Calculated properties

tetragonal RbIn₄I₅ (I4/m) by PBE0+SOC → calculated smallest direct gap 2.993 eV, shear modulus (VRH average) 5.20 GPa, E_VRH 13.76 GPa, elastic stiffness constant C11 26.96 GPa, elastic stiffness constant C12 7.91 GPa, elastic stiffness constant C13 4.08 GPa
rhombohedral BeCd₃S₂Se₂ (R3m) by HSE06 → calculated smallest direct gap 1.864 eV
tetragonal sodium tetrafluoroaurate(III) (I4/mcm) by HSE06 → calculated smallest direct gap 4.451 eV
monoclinic ordered Mg₀.₅Cd₀.₂₅Zn₀.₂₅Se (Cm) by r²SCAN+D3(BJ)-ATM → calculated smallest direct gap 2.167 eV
Cs2CdCl2Br2 (I4/mmm) by PBE0 → calculated smallest direct gap 4.990 eV, shear modulus (VRH average) 6.87 GPa, E_VRH 17.98 GPa, elastic stiffness constant C11 30.83 GPa, elastic stiffness constant C12 9.03 GPa, elastic stiffness constant C13 8.70 GPa
zinc-blende cadmium(II) selenide, -2.4% uniaxial strain along [111] by HSE06 → calculated smallest direct gap 1.435 eV; vs expt.: unstrained CdSe (zincblende, F-43m): band gap = 1.7 eV (300 K)
Rb2MgSiS4 (I-42m) by BLYP → calculated smallest direct gap 3.369 eV
monoclinic BaGeS₂ (Pm) by PBEsol+D3 → calculated smallest direct gap 0.999 eV
hexagonal LiTaTe₂ (P6₃/mmc) by LDA (VWN) → calculated smallest direct gap 0.929 eV
tetragonal lanthanum orthovanadate (I4₁/a), on the lattice of LaTaO4 by DD-r²SCANH+SOC → calculated smallest direct gap 5.539 eV
CaCl2-type platinic oxide, -4.5% uniaxial strain along [001] by DD-r²SCANH → calculated smallest direct gap 1.683 eV
TiSi5C6 (P3m1) by GW (G₀W₀@r²SCAN) → calculated smallest direct gap 2.123 eV
delafossite CuGaO2 (R-3m), +0.5% biaxial strain in the (10-10) plane by TASK → calculated smallest direct gap 2.541 eV; vs expt.: CuGaO2 (Pna21): optical gap = 1.47 eV (at an unstated temperature, by diffuse reflectance, on a powder)
MgCd3Hg2S6 (P3m1) by r2SCAN → calculated smallest direct gap 0.793 eV
rhombohedral SrLa₂SnO₆ (R3̄), -3% uniaxial strain along [11-20] by DD-RSH-CAM → calculated smallest direct gap 7.199 eV
cubic BaSrLuAsO₆ (F4̄3m) by HSE06 → calculated smallest direct gap 5.307 eV